Ta<sub>4</sub>VFe<sub>5</sub> (P4/mmm, No. 123) by r²SCAN+rVV10 (remark: doubtful) → formation enthalpy -0.04 eV per atom
V<sub>5</sub>CrFe<sub>4</sub> (P4/mmm, No. 123) by rVV10 (remark: doubtful) → longitudinal acoustic velocity (polycrystalline average) 6.605 km s⁻¹, aggregate shear-wave velocity V<sub>S</sub> 3.242 km s⁻¹, Debye temperature (elastic) 472.1 K
CaSO4 (I41/a) by PBEsol (remark: without LO-TO splitting) → ω<sub>max</sub>(Γ) 1092 1/cm [measured: CaSO4 (Cmcm): highest zone-centre phonon = 1160 cm⁻¹ (Raman)]
CuBi<sub>2</sub>O<sub>6</sub> (C2, No. 5) by PBEsol → N(E) within ~0.2 eV of E<sub>F</sub> 0.313 states/eV per atom, spin polarisation of the electronic states near the Fermi level 39.20 %, max. atomic spin moment m<sub>s</sub> 0.447 μB